Calculated properties

Calculations on Sc3Co3Ge2Si in P-62m, no. 189 with r2SCAN yield a ΔEf of -0.7 eV/atom. With r2SCAN, we obtain for ScAuGe in P-62m an average volume per atom of 18 Å^3/atom. Measurements on ScAuGe (P63mc) find a volume of 18.34 Å³/atom (diffraction). With PBE, we obtain for KPd3Si in Pm-3m, no. 221 a ΔEf of -0.2 eV/atom. With PBE, we obtain for LaOsGe in P4/nmm, no. 129 a ΔEf of -0.5 eV/atom.